Simulation summary

crystal	symmetry	case	lab value	theory	remark	result
PtPdSi	Pm	As-for-Si substitution (As_Si) (site 3 of 3), 1 in 12	-	r2SCAN	-	lattice parameter along the a axis 6.379 Å; lattice parameter b 3.580 Å; unit cell dimension c 6.453 Å; average distance from the dopant site to its 9 nearest neighbors 2.554 Å; relative change in volume per atom 0.843 %
ScTa₂Al₄	I4/mmm	Zr-for-Ta substitution (Zr_Ta), 1 in 8	-	r2SCAN	-	lattice parameter along the a axis 6.778 Å; unit cell dimension c 5.456 Å; average distance from the dopant site to its 10 nearest neighbors 2.834 Å; relative change in volume per atom 1.426 %
3R-ScCuO₂	-	Mo-for-Sc substitution (Mo_Sc), 1 in 7	-	r2SCAN	-	lattice parameter along the a axis 3.219 Å; unit cell dimension c 17.14 Å; average distance from the dopant site to its 6 nearest neighbors 2.135 Å; relative change in volume per atom -0.028 %
SnHgS₂	P3̄m1	Pb-for-Sn substitution (Pb_Sn), 1 in 9	-	r2SCAN	-	lattice parameter along the a axis 3.676 Å; unit cell dimension c 9.145 Å; average distance from the dopant site to its 6 nearest neighbors 2.683 Å; relative change in volume per atom 0.157 %
Fe2Ir5Ni2	-	(001) film, about 11 Å thick (on the ordered crystal's own axes)	-	PBEsol	not the ground state	lattice parameter along the a axis 3.752 Å; lattice parameter b 11.04 Å; avg. NN distance r_NN 2.546 Å; out-of-plane distance between the outermost atoms 9.215 Å
SrGaF₅	C2/c	-	-	r2SCAN	-	lattice parameter along the a axis 9.255 Å; lattice parameter b 6.656 Å; unit cell dimension c 7.778 Å
HgC₄N₂H₄Br₂	C2/m	-	-	r2SCAN	-	lattice parameter along the a axis 12.56 Å; unit cell dimension c 3.983 Å; volumetric mass density 3.723 g/cm^3; angle between the a and c axes of the conventional cell 91.55 degrees; minimum distance between any two atoms 1.083 Å
Sr₃Mg₂	P4/mbm	Ca-for-Sr substitution (Ca_Sr) (4-fold site), 1 in 18	-	r2SCAN	doubtful: the k-mesh, or the interpolation on it, may be too coarse	lattice parameter along the a axis 9.186 Å; unit cell dimension c 5.012 Å; average distance from the dopant site to its 4 nearest neighbors 3.602 Å
chalcopyrite CdGeAs2	I-42d	Cr substituting for Ge, 12.5% Cr	-	r2SCAN	-	lattice parameter along the a axis 5.976 Å; unit cell dimension c 11.29 Å; average distance from the dopant site to its 4 nearest neighbors 2.397 Å; relative change in volume per atom -0.418 %
ordered MoS₀.₅Se₀.₇₅Te₀.₇₅	P1	-	-	r²SCAN+D3(BJ)	-	lattice parameter along the a axis 3.351 Å; lattice parameter b 5.772 Å; unit cell dimension c 13.86 Å
Rh₃Sn₇	Im3̄m	-	-	r2SCAN	-	lattice parameter along the a axis 9.415 Å
HfZr₄MoN₆	P3m1	O-for-N substitution (O_N) (site 4 of 6), 1 in 24	-	r2SCAN	-	lattice parameter along the a axis 3.122 Å; unit cell dimension c 16.51 Å; average distance from the dopant site to its 6 nearest neighbors 2.309 Å; relative change in volume per atom 0.035 %
TiWAl₆	C2/m	Zr-for-Ti substitution (Zr_Ti), 1 in 6	-	r2SCAN	-	lattice parameter along the a axis 9.236 Å; lattice parameter b 3.793 Å; unit cell dimension c 7.635 Å; average distance from the dopant site to its 12 nearest neighbors 2.823 Å; relative change in volume per atom 0.931 %
GaAlNP	P4̄m2	O-for-N substitution (O_N), 1 in 8	-	r2SCAN	-	lattice parameter along the a axis 3.526 Å; unit cell dimension c 9.774 Å; average distance from the dopant site to its 4 nearest neighbors 2.094 Å; relative change in volume per atom 0.444 %
LaFe₄Al₈	I4/mmm	-	a = 8.9 Å (tetragonal)	r2SCAN	-	lattice parameter along the a axis 8.889 Å; unit cell dimension c 5.012 Å
Ba₂Pd₆GeAs	R3̄m	-	-	PBEsol	-	lattice parameter along the a axis 6.654 Å; unit cell dimension c 16.56 Å
WRh₄Pt₄	I4/mmm	-	-	r2SCAN	-	lattice parameter along the a axis 8.203 Å; unit cell dimension c 3.906 Å; volumetric mass density 17.38 g/cm^3; avg. NN distance r_NN 2.703 Å; minimum distance between any two atoms 2.686 Å
PtTe	R3̄m	Ge-for-Te substitution (Ge_Te), 1 in 14	-	r²SCAN+D3(BJ)	-	lattice parameter along the a axis 3.960 Å; unit cell dimension c 20.10 Å; average distance from the dopant site to its 3 nearest neighbors 2.398 Å; relative change in volume per atom -0.191 %
CoCuIn₂	P4/mmm	Zn-for-Cu substitution (Zn_Cu), 1 in 8	-	r2SCAN	-	lattice parameter along the a axis 3.231 Å; unit cell dimension c 6.131 Å; average distance from the dopant site to its 14 nearest neighbors 2.965 Å; relative change in volume per atom 1.005 %
GeSi₃C	R3m	Ga-for-Si substitution (Ga_Si) (site 3 of 6), 1 in 18	-	r2SCAN	-	lattice parameter along the a axis 3.573 Å; unit cell dimension c 45.26 Å; relative change in volume per atom 0.029 %
Ti5CrC2N4	P1	-	-	r2SCAN	-	lattice parameter along the a axis 3.006 Å; lattice parameter b 5.193 Å; unit cell dimension c 7.937 Å
K2BaMo2O8	R-3m	Cr substituting for Mo, 1 in 4	-	r2SCAN	-	lattice parameter along the a axis 5.933 Å; unit cell dimension c 21.42 Å; average distance from the dopant site to its 4 nearest neighbors 1.660 Å; relative change in volume per atom -2.201 %
Al4Zr2C5	R-3m	Au substituting for Al (site 1 of 2), 1 in 12	-	PBEsol	-	lattice parameter along the a axis 3.329 Å; unit cell dimension c 41.70 Å; average distance from the dopant site to its 4 nearest neighbors 2.200 Å; relative change in volume per atom 1.983 %
CuHg2AlSe4	I-4	In substituting for Al, 1 in 4	-	r2SCAN	-	lattice parameter along the a axis 5.943 Å; unit cell dimension c 11.62 Å; average distance from the dopant site to its 4 nearest neighbors 2.600 Å; relative change in volume per atom 1.715 %
ordered ZrBr₁.₅Cl₁.₅	P6̄2m	I-for-Cl substitution (I_Cl), 1 in 9	-	r²SCAN+D3(BJ)	doubtful: the cells may differ in a second way, such as a distortion that only some of them made, so their differences needn't come from the stated change	lattice parameter along the a axis 6.653 Å; unit cell dimension c 6.188 Å; average distance from the dopant site to its 2 nearest neighbors 2.856 Å; relative change in volume per atom 2.533 %
NbFeSe2	P21/c	Ru substituting for Fe, 1 in 8	-	rVV10	-	lattice parameter along the a axis 7.647 Å; lattice parameter b 6.160 Å; unit cell dimension c 7.929 Å; average distance from the dopant site to its 9 nearest neighbors 2.647 Å; relative change in volume per atom 0.865 %
SrAl₂Te₄	P4/nbm	Pb-for-Al substitution (Pb_Al) (site 2 of 2), 1 in 8	-	r2SCAN	-	lattice parameter along the a axis 8.414 Å; unit cell dimension c 6.901 Å; average distance from the dopant site to its 4 nearest neighbors 2.968 Å; relative change in volume per atom 3.124 %
ScCu2Al3	P6/mmm	Hf substituting for Sc, 25% Hf	-	r2SCAN	-	lattice parameter along the a axis 5.192 Å; unit cell dimension c 3.971 Å; average distance from the dopant site to its 18 nearest neighbors 3.167 Å; relative change in volume per atom -0.787 %
Nb₄Ru₅Ir	P1̄	-	-	r2SCAN	-	lattice parameter along the a axis 4.739 Å; lattice parameter b 5.444 Å; unit cell dimension c 6.573 Å; volumetric mass density 11.50 g/cm^3; avg. NN distance r_NN 2.652 Å; minimum distance between any two atoms 2.643 Å
scheelite-type LiScF₄	-	-	a = 4.981, c = 10.075 Å (powder X-ray diffraction)	r2SCAN	-	lattice parameter along the a axis 4.971 Å; unit cell dimension c 10.05 Å
InAl₂C	P6₃/mmc	Ga-for-In substitution (Ga_In), 1 in 8	-	r2SCAN	-	lattice parameter along the a axis 3.121 Å; unit cell dimension c 13.85 Å; average distance from the dopant site to its 12 nearest neighbors 3.059 Å; relative change in volume per atom -1.173 %
Ca₂LaCu	P4mm	Ag-for-Cu substitution (Ag_Cu), 1 in 8	-	r2SCAN	-	lattice parameter along the a axis 3.669 Å; unit cell dimension c 9.690 Å; average distance from the dopant site to its 8 nearest neighbors 3.190 Å; relative change in volume per atom 0.719 %